First-principles data

- monoclinic Sb5Sc6Te (C2/m, monoclinic): DFT (r2SCAN) bulk modulus B 70 GPa
- tetragonal BaBiKO4 (I4mm, tetragonal): DFT (r2SCAN) shear modulus μ 42 GPa, Young's modulus of elasticity 108 GPa
- double perovskite Ba2NiMoO6 (Fm-3m): hybrid DFT (HSE06) calculated VBM–CBM gap 3.61 eV
- tetragonal Bi2O6Ra3 (I4/mmm, tetragonal): DFT (r2SCAN) mean atomic volume 20.3 A^3/atom
- cubic BeCu15 (Im-3m, cubic): DFT (r2SCAN) net magnetic moment μ 0.00 μB per atom
- orthorhombic Cl2LiO4Sb3 (Amm2, orthorhombic): r²SCANh net magnetic moment μ 0.00 μB per atom
- Sr2CdTeO6 (P21/c): DD-r²SCANH with spin-orbit coupling calculated VBM–CBM gap 4.82 eV [experiment: band gap 3.8 eV (powder, diffuse reflectance)]
- cubic Hf3InN (Pm-3m, cubic): the RPA on the bulk modulus (on r²SCAN's orbitals) bulk modulus in the random-phase approximation 156 GPa
- monoclinic AgAs2LaZn (P2_1/m, monoclinic): DFT (r2SCAN) crystallographic density Dx 6.75 g/cm3, energy relative to the most stable decomposition products -9 meV/atom, E_coh 3.64 eV per atom
- cubic FeIr3 (Pm-3m, cubic): DFT (r2SCAN) maximum local magnetic moment 3.21 Bohr magnetons, net magnetization 0.00 T, magnitude of the spin polarisation of the Fermi-level density of states 0.00 %, energy advantage of parallel spin alignment over the best alternative arrangement -53 meV per magnetic atom
- La3Rh2 (R-3): DFT (r2SCAN) crystallographic density Dx 7.79 g/cm3, energy relative to the most stable decomposition products 18 meV/atom, E_coh 5.22 eV per atom, DOS at the Fermi level 0.65 per eV per atom
- SrCa2Sb2 (P-3m1): r²SCAN+rVV10 shear modulus μ 19 GPa, Young's modulus of elasticity 48 GPa
- La4O4Se3 (Amm2): DFT (r2SCAN) high-frequency dielectric constant 7.12, frequency of the lowest Γ-point optical mode 42 cm^-1, frequency of the highest optical mode at the Γ point (LO–TO splitting included) 508 cm^-1
- monoclinic BHO4Zn2 (P2_1, monoclinic): DFT (r2SCAN) enthalpy of formation -1.84 eV per atom [experiment: formation enthalpy -3030 kJ/mol for Zn4B2H2O8 (powder, solution calorimetry in hydrochloric acid)]
- CaZnSi (P63/mmc): DFT (r2SCAN) bulk modulus B 60 GPa
- rhombohedral In2S2Te (R3m, rhombohedral): r²SCAN+rVV10 calculated VBM–CBM gap 1.14 eV
- hexagonal Ca5Ir19P12 (P-62m, hexagonal): DFT (r2SCAN) shear modulus μ 78 GPa, Young's modulus of elasticity 209 GPa
- orthorhombic FeNiSi (Pnma, orthorhombic): DFT (r2SCAN) crystallographic density Dx 7.10 g/cm3, energy relative to the most stable decomposition products 113 meV/atom, E_coh 4.94 eV per atom, DOS at the Fermi level 0.49 per eV per atom
- triclinic AsNiO3 (P1, triclinic): DFT (HSE06) HSE06 generalized Kohn–Sham gap underlying the G₀W₀ calculation 4.19 eV
- MnPd5H4 (Cmmm): DFT (r2SCAN) calculated VBM–CBM gap 0.00 eV
- tetragonal AsNb (I4_1md, tetragonal): DFT (r2SCAN) mean atomic volume 17.6 A^3/atom [experiment: volume 17.39 Å³/atom (diffraction)]
- monoclinic CaCrF5 (C2/c, monoclinic): PBEsol+DMFT at 600 K magnetic-ion contribution to the states at the poorer edge of the DMFT gap (0 if there is no gap or a wide band sets it) 87 %
- (110) chalcopyrite CdSb2Sn surface: DFT (r2SCAN) surface formation energy 0.45 J m⁻²
- tetragonal Cu2SmSn2 (P4/nmm, tetragonal): DFT (r2SCAN) mean atomic volume 20.6 A^3/atom
- orthorhombic AgSTl (Pnma, orthorhombic): HSE06+D3 calculated VBM–CBM gap 1.22 eV
- tetragonal F8Sc2Sr (I-42m, tetragonal), temperature: 300: PET-MAD, anharmonic (SCPH), static frequency at 300 K, on a structure that the potential relaxed and DFT didn't static frequency of the lowest-lying zone-centre optic mode at 300 K by SCPH with a machine-learning interatomic potential 78 cm^-1
- (12-32) trigonal Cr5Ga surface (P-3m1, trigonal): DFT (r2SCAN) work function Φ 3.96 eV
- cubic Al3Mn2 (P4_132, cubic): DFT (r2SCAN) maximum local magnetic moment 2.67 Bohr magnetons, net magnetization 0.00 T, magnitude of the spin polarisation of the Fermi-level density of states 0.00 %, energy advantage of parallel spin alignment over the best alternative arrangement -131 meV per magnetic atom
- orthorhombic Al2H6O7Rb2 (Aea2, orthorhombic): hybrid DFT (HSE06) calculated VBM–CBM gap 6.30 eV
- cubic Cd4Se3Te (P-43m, cubic): HSE06+D3 enthalpy of formation -0.62 eV per atom
- Ba2AgO3 (Immm): the RPA on the volume (on r²SCAN's orbitals) equilibrium volume V0 within the random phase approximation (RPA) 18.11 A^3/atom
- Cu3Mo2O9 (P21/m): DFT (r2SCAN) mean atomic volume 14.1 A^3/atom [experiment: Cu3Mo2O9 (Pna21): volume 13.74 Å³/atom (diffraction)]